Simulation summary

Ca₂La₄CoNi₃ [#8], -1% biaxial strain in the (001) plane
functional: DFT-HSE06
atomic volume: 26.4 A^3/atom

ordered Zn₀.₅Cd₀.₅S [#115]
functional: DFT-r2SCAN
atomic volume: 22.3 A^3/atom

Ge4AsP3 [I4mm]
functional: DFT-HSE06
atomic volume: 18.3 A^3/atom

TiOs₂Sn [#225]
functional: HSEsol
atomic volume: 15.1 A^3/atom

hexagonal Co₂Ge
functional: DFT-r2SCAN
atomic volume: 11.2 A^3/atom

ordered Ti₀.₅Hf₀.₅Ga₃ [#123]
functional: DFT (LDA)
atomic volume: 15.4 A^3/atom

Cd₅ZnSTe₅ [#156]
functional: DFT-PBEsol
atomic volume: 31.4 A^3/atom

In₃S [#166]
functional: PET-OMAD-S (machine-learned potential)
atomic volume: 24.5 A^3/atom

TaTiWMo [#99]
functional: DFT-HSE06
atomic volume: 16.2 A^3/atom

Ga3Al3P2Sb4 [P3m1]
functional: DFT-PBEsol
atomic volume: 26.0 A^3/atom

YZn₄Ag [#216]
functional: DFT-r2SCAN
atomic volume: 17.1 A^3/atom

Rh₂Sb [#194]
functional: DFT-PBEsol
atomic volume: 17.5 A^3/atom
experiment: Rh2Sb (Pnma): volume = 15.89 Å³/atom (diffraction)

ordered Zn₀.₅Cd₀.₅SnP₁.₅As₀.₅ [#1]
functional: DFT-HSE06
atomic volume: 24.8 A^3/atom

zinc blende GaN
functional: PET-OMat-S (machine-learned potential)
atomic volume: 11.8 A^3/atom
experiment: GaN (P63mc): volume = 11.52 Å³/atom (diffraction)

NaAgGa₂Te₄ [#82]
functional: WC
atomic volume: 31.7 A^3/atom

TaAgCu₄ [#216]
functional: DFT-PBEsol
atomic volume: 13.0 A^3/atom

Ga₂Al₂As₃Bi [#35]
functional: DFT (LDA)
atomic volume: 24.3 A^3/atom

SiP [Cm]
functional: rVV10
atomic volume: 21.0 A^3/atom
experiment: SiP (Cmc21): volume = 20.64 Å³/atom (293 K, diffraction)

AgScO2 [R-3m]
functional: PET-OMat-S (machine-learned potential)
atomic volume: 16.7 A^3/atom

ZrRuN [#129]
functional: optB88-vdW
atomic volume: 13.1 A^3/atom

MgSnBr6 [R-3]
functional: SevenNet-0 (machine-learned potential)
atomic volume: 30.8 A^3/atom

Zr₂Si [#140], +1.6% biaxial strain in the (001) plane
functional: AM05
atomic volume: 19.3 A^3/atom
experiment: unstrained Zr2Si (I4/mcm): volume = 19.29 Å³/atom (diffraction)

InPO₄ [#20]
functional: N12
remark: doubtful: it relaxed to a cell whose proportions differ from the given one's by over 8%
atomic volume: 17.7 A^3/atom
experiment: InPO4 (Cmcm): volume = 11.75 Å³/atom (diffraction)

CsKAgSb [#40]
functional: DFT-PBEsol
atomic volume: 37.1 A^3/atom